compound; symmetry; method; result; measured
β-Cu2V2O7; C2/c; r2SCAN; bulk modulus 80 GPa; bulk modulus = 53.9 GPa (single crystal, single-crystal X-ray diffraction in helium)
cubic SrMn₇O₁₂ (321); -; r2SCAN; surface energy 1.33 J/m2; -
cubic Na₂TlBi intermetallic; Fm3̄m, No. 225; r2SCAN+rVV10; net magnetic moment 0.00 μB/atom; -
HgCd2Te2S; Cmc21; r2SCAN+rVV10; formation energy -0.44 eV/atom; -